Calculated properties

With r²SCAN, we obtain for PbSrCuO3 [Imm2] a density of states within about 0.2 eV of the Fermi energy of 0.117 states/eV per atom. Calculations on B$_2$NAs [P-3m1, no. 164] with rev-vdW-DF2 yield a density of states within about 0.2 eV of the Fermi energy of 0.248 states/eV per atom. With PBEsol, we obtain for ordered InP$_{0.375}$As$_{0.25}$Sb$_{0.375}$ [Pm, no. 6] a minimum first-shell distance around In of 2.538 Å and a largest In–ligand distance in the first coordination shell of 2.816 Å. Calculations on TiTaGe2Si2 [F222] with PET-OMAD-S (machine-learned potential) (remark: without LO-TO splitting) yield a highest-frequency Γ mode without LO–TO splitting of 371 cm^-1. With PBE, we obtain for CuPt-ordered Ga$_{0.5}$Al$_{0.5}$As [R3m, no. 160] (remark: without LO-TO splitting) a highest-frequency Γ mode without LO–TO splitting of 349 cm^-1. With r²SCAN, we obtain for CSi11 [Pmm2] a calculated density of 2.437 g/cm^3, a mean distance to the closest neighbouring atom of 2.203 Å, a lattice parameter a of 3.711 Å, a unit cell dimension b of 11.24 Å, a c lattice constant of 5.245 Å and a mean distance d$_{avg}$ of the 4 nearest atoms from the C site of 2.031 Å. Calculations on ordered In$_{0.5}$Ga$_{0.5}$N [P3m1, no. 156] with PBE0 yield a computed bandgap energy of 2.03 eV. As measured, In0.5Ga0.5N (alloy, wurtzite, P63mc) has a band gap of 1.75 eV (film, 295 K, optical absorption). With LDA, we obtain for RbCd$_4$As$_3$ [R-3m, no. 166] (remark: doubtful) a density of states within about 0.2 eV of the Fermi energy of 0.037 states/eV per atom. With r2SCANh, we obtain for ordered Sr$_{0.5}$Ca$_{0.5}$Zr$_{0.5}$Ti$_{0.5}$O$_3$ [I-4, no. 82] a computed bandgap energy of 4.27 eV. Calculations on cubic barium zirconate [Pm-3m, no. 221] with LDA yield a ΔH$_f$ of -3.82 eV atom⁻¹. As measured, it has a formation enthalpy of -1779 kJ/mol, or -3.688 eV/atom (cubic perovskite, powder, 298.15 K, bomb calorimetry). With r²SCAN, we obtain for AuGa$_2$ [I4/mcm, no. 140] a density of states within about 0.2 eV of the Fermi energy of 0.329 states/eV per atom. With PET-MAD-S 1.6 (machine-learned potential), we obtain for SnSiGe2 [P-4m2] (+3.6% uniaxial strain along [001]) a cell volume per atom of 25.3 A^3/atom. With WC, we obtain for PbSrHfTiO$_6$ [F-43m, no. 216] (remark: doubtful) a hole effective mass (harmonic mean over directions) of 1.422 mₑ. With PET-MAD-S 1.6 (machine-learned potential), we obtain for MgGa$_2$GeN$_4$ [Pmm2, no. 25] (ε$_{biax}$ = -1% in the (001) plane) a strain energy E$_s$ of 1.711 meV atom⁻¹ and a mean biaxial stress (tension positive) of -2.397 GPa. Calculations on K$_2$ZnZrSe$_4$ [F-43m, no. 216] with LDA yield a cell volume per atom of 41.8 A^3/atom. Calculations on HfTa$_2$Nb$_3$C$_6$ [Cm, no. 8] (ε$_{biax}$ = -1.5% in the (100) plane) with PBE yield a density of states within about 0.4 eV of the Fermi energy of 0.316 states/eV per atom. With PBE+U, we obtain for Li$_3$IrMn$_2$O$_6$ [C2/m, no. 12] a lattice parameter a of 5.380 Å, a unit cell dimension b of 8.936 Å, a c lattice constant of 5.274 Å and a ∠(a, c) of the conventional cell of 111.9 °. Calculations on NbAlN$_2$ [P-3m1, no. 164] (+2.4% biaxial strain in (0001), no Poisson relaxation) with PBE (remark: without LO-TO splitting) yield a highest-frequency Γ mode without LO–TO splitting of 644 cm^-1. With MACE-MPA-0+D3(BJ) (machine-learned potential), we obtain for ordered InSe$_{0.5}$S$_{0.5}$ [P-3m1, no. 164] (remark: without LO-TO splitting) a highest-frequency Γ mode without LO–TO splitting of 275 cm^-1. Calculations on zinc-blende magnesium selenide [F-43m, no. 216] with r2SCAN+D4 yield a Voigt–Reuss–Hill shear modulus of 17.71 GPa, a VRH Young's modulus of 47.66 GPa, an elastic constant C$_{11}$ of 64.40 GPa, an elastic constant C$_{12}$ of 44.75 GPa and an elastic constant C$_{44}$ of 26.27 GPa. Calculations on MnFePtNi5 [Imma] with PW91 yield a density of states within about 0.4 eV of the Fermi energy of 0.805 states/eV per atom, a spin polarisation of the electronic states near the Fermi level of -20.28 % and a largest single-site spin moment (m$_{max}$) of 3.283 μ_B. With HSE06, we obtain for a two-dimensional crystal of ordered Sn$_{0.5}$Ge$_{0.5}$Se (+1.2% equibiaxial in-plane strain) (remark: doubtful: the k-points may have missed a band edge, or a crossing of bands) a computed bandgap energy of 1.71 eV. With SevenNet-l3i5 (machine-learned potential), we obtain for rutile vanadium dioxide [P4$_2$/mnm, no. 136] (remark: doubtful: it relaxed to a cell whose proportions differ from the given one's by over 8%) a cell volume per atom of 10.3 A^3/atom. Experimentally, VO2 (P42/mnm) has a volume of 9.77 Å³/atom (diffraction). With PBE, we obtain for Co$_2$AgPd [P-6m2, no. 187] (uniaxially strained by +1.6% along [1-100], zero transverse strain) a density of states within about 0.4 eV of the Fermi energy of 1.138 states/eV per atom, a spin polarisation of the electronic states near the Fermi level of -73.64 %, a largest single-site spin moment (m$_{max}$) of 1.953 μ_B, a strain energy E$_s$ of 2.629 meV atom⁻¹ and an applied uniaxial stress (σ > 0 for tension) of 3.742 GPa.